Simulation summary

Q: What does SevenNet-0 (machine-learned potential) give for orthorhombic BeSiN2 (Pna21)?
A: The volume is 8 Å³ per atom.
In experiments on it, the volume is 8.36 Å³/atom (diffraction).

Task: estimate the EAM (force field) result for CuAl2-type Ta2Ni (+3% biaxial strain in the (001) plane).
Answer: lowest optical phonon at the zone centre (negative if imaginary) 79.69 cm⁻¹

Q: What does PBEsol give for Al5InAs6 (P-31m, No. 162) (-2% uniaxial strain along [1-100])?
A: The volume is 19 Å³ per atom.

Task: estimate the HISS+SOC result for ditantalum pentoxide (Cmmm, No. 65) (+1.2% shear strain between [100] and [010]).
Answer: calculated band gap 4.4 eV
Experiment gives unstrained Ta2O5 (phase not stated) a band gap of 4.2 eV (300 K).